Within DFT-PBE, Ni3Pd (Cmmm) is found to have an electronic density of states near the Fermi level (within about 0.2 eV) of 1.460 states/eV per atom, a mean magnitude of the group velocity on the Fermi surface of 2.817 10⁵ m/s, an electron spin polarization in an energy window around E_F of -66.69 % and a maximum local spin moment of 0.675 Bohr magnetons.
Within DFT-PBEsol, HfSeTe (P6̄m2) is found to have an electronic density of states near the Fermi level (within about 0.2 eV) of 0.352 states/eV per atom.
Within DFT (LDA), Sc₆GaTe₂ (P6̄2m) is found to have an electronic density of states near the Fermi level (within about 0.2 eV) of 1.229 states/eV per atom.
WMoN₂ (P6₃/mmc) (biaxially strained by +3% in the (0001) plane) was studied in DFT-r2SCAN, where its electronic density of states near the Fermi level (within about 0.2 eV) equals 0.365 states/eV per atom and its ⟨σ_∥⟩ (tension positive) equals 20.03 GPa.
MnPbF₆ (P4/mmm) (at the lattice parameters of HgPbF₆) was studied in DFT-PBE, where its electronic density of states near the Fermi level (within about 0.2 eV) equals 0.165 states/eV per atom, its electron spin polarization in an energy window around E_F equals 29.20 % and its maximum local spin moment equals 3.418 Bohr magnetons.
SnAl3 (Cmmm) was studied in WC, where its electronic density of states near the Fermi level (within about 0.2 eV) equals 0.455 states/eV per atom, its polycrystalline shear modulus in the Voigt-Reuss-Hill approximation equals 9.11 GPa, its Young's modulus (Voigt–Reuss–Hill average) equals 25.97 GPa, its Poisson's ratio ν_H in the Hill approximation equals 0.425, its speed of sound (longitudinal, polycrystalline) equals 4.049 km s⁻¹ and its polycrystalline transverse sound velocity equals 1.460 km s⁻¹.
Within revPBE, ZrTi4N5 (I4/m) (+2% biaxial strain in the (001) plane, other dimensions held) is found to have an electronic density of states near the Fermi level (within about 0.2 eV) of 0.459 states/eV per atom.
TaSi₃C₂Ge₂ (Cmm2) was studied in DFT-r2SCAN, where its electronic density of states near the Fermi level (within about 0.2 eV) equals 0.336 states/eV per atom.
InGa₃N₃Sb (P3m1) ((0001) biaxial strain, ε_∥ = +2%, ε_⊥ = 0) was studied in DFT (LDA), where its electronic density of states near the Fermi level (within about 0.2 eV) equals 0.159 states/eV per atom.
ScCd (Pm3̄m) (at the lattice parameters of ScAg) was studied in PBEsol+SOC, where its electronic density of states near the Fermi level (within about 0.2 eV) equals 1.079 states/eV per atom and its mean magnitude of the group velocity on the Fermi surface equals 3.143 10⁵ m/s.
Ir₂Si (P6₃/mmc) was studied in DFT (LDA), where its electronic density of states near the Fermi level (within about 0.2 eV) equals 0.483 states/eV per atom.
Li2AuSb (F-43m) (+0.8% uniaxial strain along [111]) was studied in DFT-r2SCAN, where its electronic density of states near the Fermi level (within about 0.2 eV) equals 0.052 states/eV per atom, its E(ε) − E(0) equals 0.367 meV/atom and its uniaxial stress (+ tensile, − compressive) equals 0.950 GPa.
TaNbN2 (I41/amd) was studied in DFT (LDA), where its electronic density of states near the Fermi level (within about 0.2 eV) equals 0.424 states/eV per atom.
When VMn2Al (Fm-3m) is measured, the ordered moment is 1.5 μB (for Mn, give or take 0.3, by neutron diffraction). Heusler VMn₂Al (Fm3̄m) was studied in DFT-PBEsol (remark: doubtful), where its electronic density of states near the Fermi level (within about 0.2 eV) equals 0.717 states/eV per atom, its mean magnitude of the group velocity on the Fermi surface equals 2.245 10⁵ m/s, its electron spin polarization in an energy window around E_F equals -90.61 % and its maximum local spin moment equals 1.287 Bohr magnetons.
Within DFT-r2SCAN, A15 Ta₃Sn is found to have an electronic density of states near the Fermi level (within about 0.2 eV) of 1.017 states/eV per atom.
MgAl (Fd3̄m) was studied in WC, where its electronic density of states near the Fermi level (within about 0.2 eV) equals 0.420 states/eV per atom and its mean magnitude of the group velocity on the Fermi surface equals 9.973 10⁵ m/s.
Within DFT-PBEsol, cubic perovskite BaNbO₃ is found to have an electronic density of states near the Fermi level (within about 0.2 eV) of 0.249 states/eV per atom.
Within DFT-PBE, NiRu (P4/mmm) is found to have an electronic density of states near the Fermi level (within about 0.2 eV) of 1.390 states/eV per atom and a mean magnitude of the group velocity on the Fermi surface of 3.714 10⁵ m/s.
Within DFT (LDA), Pt₂Pd₂GeSi₃ (Pm) is found to have an electronic density of states near the Fermi level (within about 0.2 eV) of 0.247 states/eV per atom.
Within DFT-r2SCAN, In3GaSe4 (Cmmm) is found to have an electronic density of states near the Fermi level (within about 0.2 eV) of 0.352 states/eV per atom.
Within DFT-PBE, rock-salt InP (Fm-3m) is found to have an electronic density of states near the Fermi level (within about 0.2 eV) of 0.525 states/eV per atom and a mean magnitude of the group velocity on the Fermi surface of 7.166 10⁵ m/s.
Within DFT-PBE, Ti₂WMoSi₄ (Pm) is found to have an electronic density of states near the Fermi level (within about 0.2 eV) of 0.553 states/eV per atom.
double perovskite Ba₂MgOsO₆ (at p = 3 GPa) was studied in WC, where its electronic density of states near the Fermi level (within about 0.2 eV) equals 0.501 states/eV per atom, its electron spin polarization in an energy window around E_F equals 57.07 % and its maximum local spin moment equals 0.943 Bohr magnetons.
MnNiP (P6̄2m) ((0001) biaxial strain, ε_∥ = +3%, ε_⊥ = 0) was studied in DFT (LDA), where its electronic density of states near the Fermi level (within about 0.2 eV) equals 0.675 states/eV per atom, its electron spin polarization in an energy window around E_F equals -65.66 %, its maximum local spin moment equals 2.168 Bohr magnetons, its E(ε) − E(0) equals 28.67 meV/atom and its ⟨σ_∥⟩ (tension positive) equals 13.73 GPa.